First-principles data

Experiment gives Re2Al (I4/mmm) a = 2.98, c = 9.58 Å (powder). At the BLYP level, Re₂Al (I4/mmm) shows a unit-cell parameter a of 3.030 Å and a unit-cell parameter c of 9.778 Å. In the lab, La3CuGeSe7 (P63) shows a = 10.62 Å (hexagonal). At the revPBE+D3 level, La₃CuGeSe₇ (P6₃) shows a unit-cell parameter a of 10.578 Å and a unit-cell parameter c of 6.084 Å. As measured, OsS2 (Pa-3) has a = 5.63 Å (C2 (pyrite type), diffraction). According to SCAN, pyrite-type OsS2 (Pa-3) has a unit-cell parameter a of 5.616 Å. Measurements on BiB3O6 (C2) find a = 7.116, b = 4.993, c = 6.508 Å (monoclinic, crystal structure from earlier work, on the paper's own axes). According to HSE, α-BiB3O6 (C2) has a unit-cell parameter a of 6.914 Å, a b-axis lattice constant of 5.383 Å, a unit-cell parameter c of 6.598 Å and a β angle of 105.30 °. Experiment gives YbS (Fm-3m) a = 5.68 Å. According to B3LYP, NaCl-type ytterbium monosulfide has a unit-cell parameter a of 5.784 Å. As measured, Sc2Co (I4/mcm) has a = 6.374, c = 5.616 Å (CuAl2 type). At the HSE level, Sc₂Co (I4/mcm) shows a unit-cell parameter a of 6.385 Å and a unit-cell parameter c of 5.959 Å. In the lab, Zr5Pb3 (P63/mcm) shows a = 8.529, c = 5.852 Å (diffraction). According to SCAN, Zr5Pb3 (P63/mcm) has a unit-cell parameter a of 8.594 Å and a unit-cell parameter c of 5.853 Å. Experiment gives NiI2 (R-3m) a = 3.9 Å (rhombohedral layered, hexagonal setting, XRD). According to GGA-PBE, CdCl2-type nickel(II) iodide (R3̄m) has a unit-cell parameter a of 3.966 Å and a unit-cell parameter c of 21.671 Å. Experimentally, LiInTe2 (I-42d) has a = 6.398, c = 12.46 Å. At the BEEF-vdW level, chalcopyrite LiInTe2 (I-42d) shows a unit-cell parameter a of 6.572 Å and a unit-cell parameter c of 12.933 Å. Measurements on MnSO4 (Cmcm) find a = 5.267, b = 8.046, c = 6.848 Å (diffraction, on the paper's own axes). At the GGA-PBEsol level, MnSO4 (Cmcm) shows a unit-cell parameter a of 5.282 Å, a b-axis lattice constant of 8.076 Å and a unit-cell parameter c of 6.739 Å. When GaS (P63/mmc) is measured, a = 3.585 Å (GaS type). According to OFR2, β-gallium(II) sulfide has a unit-cell parameter a of 3.574 Å and a unit-cell parameter c of 15.896 Å. Measurements on Ca (Fm-3m) find a = 5.582 Å (face-centered cubic, 298 K). According to HSEsol, fcc calcium (Fm3̄m) has a unit-cell parameter a of 5.542 Å. Measurements on Gd2O3 (Ia-3) find a = 10.813 Å. According to PBE0, gadolinia (Ia3̄) has a unit-cell parameter a of 10.804 Å. Measurements on Sr3(PO4)2 (R-3m) find a = 5.39, c = 19.79 Å. At the r²SCAN0 level, palmierite-type strontium phosphate shows a unit-cell parameter a of 5.366 Å and a unit-cell parameter c of 19.713 Å. Measurements on AgSbO3 (Fd-3m) find a = 10.32 Å (pyrochlore type, X-ray powder diffraction). According to GGA-PBE, AgSbO3 (Fd-3m) has a unit-cell parameter a of 10.437 Å. In the lab, CsBr (Pm-3m) shows a = 4.28 Å (CsCl type). At the AM05 level, CsCl-type cesium bromide (Pm3̄m) shows a unit-cell parameter a of 4.339 Å. Measurements on CrPt3 (Pm-3m) find a = 3.873 Å (diffraction). According to revTPSS, L12 CrPt₃ has a unit-cell parameter a of 3.865 Å. When ZrCl4 (P2/c) is measured, a = 6.361, b = 7.407, c = 6.256 Å (X-ray diffraction, on the paper's own axes). According to vdW-DF2, zirconium tetrachloride (P2/c) has a unit-cell parameter a of 6.436 Å, a b-axis lattice constant of 7.559 Å, a unit-cell parameter c of 6.386 Å and a β angle of 109.22 °. When CaZrO3 (Pnma) is measured, a = 4.02 Å (perovskite, on the paper's own axes). At the PBE0 level, orthorhombic calcium zirconate (Pnma) shows a unit-cell parameter a of 5.756 Å, a b-axis lattice constant of 8.004 Å and a unit-cell parameter c of 5.576 Å. In experiments on ZnCr2O4 (Fd-3m), a = 8.328 Å (cubic spinel, 300 K, synchrotron X-ray powder diffraction). At the RPBE level, spinel zinc chromite shows a unit-cell parameter a of 8.468 Å. Measurements on Ni (Fm-3m) find a = 3.5 Å (fcc). According to revPBE, Ni (Fm-3m) has a unit-cell parameter a of 3.543 Å. When AgInTe2 (I-42d) is measured, a = 6.42, c = 12.59 Å (chalcopyrite, 298 K). According to PBE0, AgInTe2 (I-42d) has a unit-cell parameter a of 6.526 Å and a unit-cell parameter c of 12.818 Å. According to GGA-PBE, lithium trihydrogen selenite (Pc) has a unit-cell parameter a of 5.567 Å, a b-axis lattice constant of 8.490 Å and a unit-cell parameter c of 7.199 Å. In the lab, Tl2CdSnSe4 (I-42m) shows a = 8.048, c = 6.857 Å (X-ray diffraction). At the r²SCAN+D4 level, Tl₂CdSnSe₄ (I4̄2m) shows a unit-cell parameter a of 8.169 Å and a unit-cell parameter c of 6.986 Å.